HSE06 gives MgY3Sn2 in P4/mmm (in the MgY3Ga2 lattice) a calculated band gap of 0.00 eV.
HSE12 gives C6H4S4 in P-1 (at 0.5 GPa) a calculated band gap of 2.89 eV.
HSE06 gives zircon-type LuVO4 in I41/amd (uniaxial [110] strain of +1%) a calculated band gap of 4.45 eV. Experimentally, LuVO4 (I41/amd) has an optical gap of 3.76 eV (at an unstated temperature, by optical absorption, on a single crystal).
r²SCAN predicts that MoNbAs3 in C2/m (-2.4% equibiaxial strain in (100)) has a calculated band gap of 0.00 eV.